DFT results

rMS-RPBEl run on tetragonal Zr3Se(110) slab [I-4], 7.8 Å thin film (remark: doubtful: it includes the strain energy of another functional's geometry) finished: γ_surf = 1.4 J m-2
PBEsol run on rhombohedral Fe2TlSnO6 [R3], As_Sn, substituted fraction x = 1/4 (remark: doubtful) finished: substitution energy = 1.7 eV
r²SCAN run on W7Cr6 [R-3m], (10-11) surface, 12.4 Å film finished: mean nearest-neighbour distance = 2.462 angstrom, separation of the film's two opposite outermost atomic planes = 11.36 angstrom, minimum atomic pair distance r_min = 2.195 angstrom
PBEsol run on LiBr, (11-20) film, about 8 Å thick finished: ionization potential = 7.2 eV
HSE06 run on AlB2-type TiB2 [P6/mmm], Bi substituting for Ti, 1 in 8 finished: substitution energy = 10.9 eV
SevenNet-0 (machine-learned potential) run on VFe2Ni3 [P4/mmm] finished: atomic volume = 12 A^3/atom
HSE06+D3 run on monoclinic Zr3S2Se3Te [Cm] finished: calculated direct band gap = 0.607 eV
HSE06 run on orthorhombic MgCN2(010) slab [Pnma], 8.1 Å thin film finished: mean nearest-neighbour distance = 1.440 angstrom, separation of the film's two opposite outermost atomic planes = 6.662 angstrom, minimum atomic pair distance r_min = 1.213 angstrom
LDA run on cubic KTlCl2(110) slab [Fm-3m], 5.3 Å thin film finished: ionization potential = 6.0 eV
r2SCAN+SOC run on trigonal HfNbCN(11-20) slab [P3m1], 7.8 Å thin film (remark: doubtful: it includes the strain energy of another functional's geometry) finished: γ_surf = 3.1 J m-2
r²SCAN run on LaRhPdSbAs [P4/nmm] finished: ΔEf = -1.1 eV/atom
MACE-MPA-0 (machine-learned potential) run on tetragonal KAgC2 [P4/mmm] finished: elastic constant C44 = 8.12 GPa, Hill-averaged Poisson ratio = 0.280
MGGAC run on tetragonal Ga2PBi(110) slab [I-42d], 6.2 Å thin film finished: EA = 4.7 eV
PBEsol run on monoclinic Ge6S3Se2Te [Cm], Al_Ge (next to 4 S, 1 Se and 1 Te), doped with 8.33% aluminum finished: lattice parameter along the a axis = 12.70 angstrom, cell length b = 3.873 angstrom, lattice constant c = 11.18 angstrom, mean dopant–neighbour distance over the 6 closest atoms = 2.613 angstrom, volume change per atom = -1.280 %
MS-B86bl run on tetragonal PtPd12Bi3 [P4/mmm] finished: density of electronic states g(E) within roughly 0.4 eV on either side of the Fermi level = 0.787 states/eV per atom
PBEsol run on orthorhombic Au2Ag5Al [Pbam], Ag_Al⁰, 32-atom supercell finished: density of electronic states g(E) within roughly 0.4 eV on either side of the Fermi level = 0.267 states/eV per atom
r2SCAN+SOC run on orthorhombic LiCdTi2Al2Ga2 [Fmm2] (remark: doubtful: it includes the strain energy of another functional's geometry) finished: alloy formation enthalpy from the Pmm2 parent compounds CdTiAlGa and LiTiAlGa = 2.721 meV atom⁻¹
LAK run on monoclinic Ta4MoRuC2N4 [Cm] (remark: doubtful: it includes the strain energy of another functional's geometry) finished: alloy formation enthalpy from the Pm parent compounds Ta2MoCN2 and Ta2RuCN2 = 15.68 meV atom⁻¹
HSE06 run on cubic ZrRu3C [Pm-3m], Ti_Zr, substituted fraction x = 1/8 finished: substitution energy = 0.8 eV
r²SCAN run on monoclinic Ti2In2N [C2/m] finished: density of electronic states g(E) within roughly 0.4 eV on either side of the Fermi level = 0.509 states/eV per atom
r2SCAN+rVV10 run on ilmenite-type MgGeO3 finished: calculated largest spacing between adjacent energy levels near the Fermi level = 4.852 eV, calculated ε(lowest unoccupied) − ε(highest occupied) = 4.852 eV [measured: MgGeO3 (Pbca): optical gap 5.68 eV (polycrystal, 295 K, diffuse reflectance)]
r2SCAN+rVV10 run on monoclinic Sb2S3 [P21/m], freestanding sheet, 1-layer finished: average electron effective mass = 0.17 mₑ
r²SCAN run on cubic WRuGe2(110) slab [Fm-3m], 4.3 Å thin film finished: mean nearest-neighbour distance = 2.588 angstrom, separation of the film's two opposite outermost atomic planes = 2.835 angstrom, minimum atomic pair distance r_min = 2.585 angstrom
HSE06 run on Ag3PSe4 [P-43m] (remark: doubtful) finished: calculated band gap = 0.3 eV
LDA run on monoclinic IrAsTe(110) slab [P21/c], 13.1 Å thin film finished: calculated band gap = 0.0 eV
HSE06 run on WTi8CrC10 [C2/m], neutral Ti vacancy (site 2 of 4), 40-atom cell, from the pure elements (remark: doubtful: it includes the strain energy of another functional's geometry) finished: defect formation energy = 10.1 eV
PBEsol run on tetragonal Ag9In2Ga [P4/mmm], Ag_In⁰, 24-atom cell, μi = μi(pure element) finished: defect formation energy = 0.1 eV
HSE06 run on orthorhombic ScOF [Pnma], N_O, substituted fraction x = 1/16 finished: substitution energy = 6.0 eV
r2SCAN+D3(BJ)-ATM run on tetragonal Ti4NbGa3(101) slab [I4/mcm], 11.2 Å thin film finished: electron work function = 4.0 eV
PBEsol run on monoclinic Ba2Pt2Au2BiAsSb2 [Pm] finished: density of electronic states g(E) within roughly 0.4 eV on either side of the Fermi level = 0.342 states/eV per atom, alloy formation enthalpy from the P21/m parent compounds BaPtAuBiSb and BaPtAuAsSb = 8.791 meV atom⁻¹
r²SCAN run on rhombohedral Mg2Cd4Zn2PTe7 [R3m], middle pair (remark: doubtful: the reference from which the result counts may be unsound) finished: pair interaction energy (negative = attractive) = -0.214 eV
HSE06 run on orthorhombic InPd4BiSb2 [Imm2] finished: calculated band gap = 0.0 eV